Simulation summary

Crystal  Symmetry  Case  Functional  Remark  Lattice constant a [angstrom]  b-axis lattice constant [angstrom]  Unit cell dimension c [angstrom]  Density ρ [g/cm³]  Mean NN distance [angstrom]  Minimum distance from W to its nearest neighbors [angstrom]  experiment
NiWO4  P2/c  -2% biaxial strain in the (001) plane  HSE06  not the ground state  4.522  5.558  4.978  8.135  1.864  1.784  NiWO4 (P2/c): a = 4.6, b = 5.666, c = 4.912 Å (powder X-ray diffraction, on the paper's own axes)